compound, symmetry, system, method, remark, result, experiment
FeTi2S2Se2, "C2/m, #12", -, SevenNet-0 (machine-learned potential), -, volume 17.5 Å³ per atom, -
CaHgOS, "P63mc, #186", -0.8% equibiaxial strain in (0001), DFT (PBEsol), -, frequency of the lowest Γ-point optical mode (negative values denote imaginary frequencies) 18.72 cm^-1, -
PbSnSSe, "R3m, #160", -, PET-OMAD-S (machine-learned potential), -, bulk modulus 53 GPa, -
CsYHgSe3, "Cmcm, #63", -1% equibiaxial strain in (001), HSE06@PBE, -, calculated band gap 2.30 eV, "unstrained CsYHgSe3 (Cmcm): band gap = 2.54 eV (single crystal, (001) face, single-crystal optical absorption)"
Mo2ReS6, "P3m1, #156", 2 GPa, PBE+D3(BJ), doubtful, magnetization M 0.03 μ_B/atom, -
double perovskite Cs2CuBiCl6, -, 4 GPa, SevenNet-l3i5 (machine-learned potential), -, volume 26.9 Å³ per atom, -
Ru2RhNiAl4, "R-3m, #166", -, SCAN, doubtful: it includes the strain energy of another functional's geometry, heat of formation -0.99 eV per atom, -
Ta3NbV2N6, P321, -, DFT (PBE), -, calculated band gap 0.00 eV, -
NbWSi4, "C2/m, #12", uniaxial strain ∥ [010]: -1.5%, DFT (PBE), -, "near-Fermi-level density of states (DOS, window half-width ≈ 0.2 eV) 0.273 states/eV per atom; elastic strain energy 2.474 meV/atom; σ (uniaxial, tension positive) -3.498 GPa", -
InBi, R-3m, -, DFT (PBEsol), -, volumetric mass density 9.461 g/cm^3; mean distance to the closest neighbouring atom 3.397 angstrom; a-axis lattice constant 3.454 angstrom; unit-cell parameter c 16.50 angstrom; minimum distance from Bi to any other atom 3.397 angstrom, -
PbBi2Se4, -, "ultrathin sheet, uniaxial strain εyy = +3%, y in-plane and ⊥ shortest lattice vector", WC, -, VBM depth below vacuum 6.03 eV, -
Al3PAs2, "P63mc, #186", -, DFT (PBEsol), -, heat of formation -0.47 eV per atom, -